DFT results

Formula & Symmetry & Case & Theory & Calculated direct band gap [eV] & experiment \\
\hline
ordered Ge₀.₅Si₀.₅O₂ & P2₁2₁2 & biaxial ε∥ = -1.2%, (100) plane & HSE06@PBE & 5.587 & - \\
cesium indium oxide CsInO₂ & P6₃/mmc & - & LDA & 2.314 & - \\
barium zirconium titanium oxide Ba₃ZrTi₂O₉ & Pmm2 & uniaxially strained by -1% along [001] & r2SCAN & 2.934 & - \\
antifluorite Rb₂Te & - & - & GW (G₀W₀@PBEsol) & 3.585 & - \\
potassium tin sulfide K₄SnS₄ & P-43m & - & PBE & 1.743 & - \\
indium oxide In₂O₃ & P3₁21 & biaxial ε∥ = -0.5%, (11-20) plane & PBE0@PBE & 2.193 & unstrained In2O3 (cubic, Ia-3): band gap 2.8 eV \\
lithium bismuth tungsten oxide LiBiWO₆ & Imma & - & HSE06@PBE & 2.907 & - \\
HfZrO4 & Pc & - & GLLB-SC & 7.364 & - \\
ordered Zr₀.₇₅Ti₀.₂₅O₂ & Amm2 & pressure: 12 GPa & mBJ & 3.842 & - \\
B₂AsSb & R3m & uniaxially strained by -1% along [0001] & HSEsol & 2.197 & - \\
ordered Si₀.₂₅Ge₀.₇₅O₂ & C2 & biaxial ε∥ = -2.4%, (010) plane & PBE & 3.637 & - \\
ordered W₀.₇₅Mo₀.₂₅S₂ & Pmm2 & biaxial ε∥ = -3.6%, (010) plane & TPSS & 1.182 & W0.75Mo0.25S2 (alloy, P63/mmc): optical gap 1.9 eV (1 layer, reflectance contrast at room temperature) \\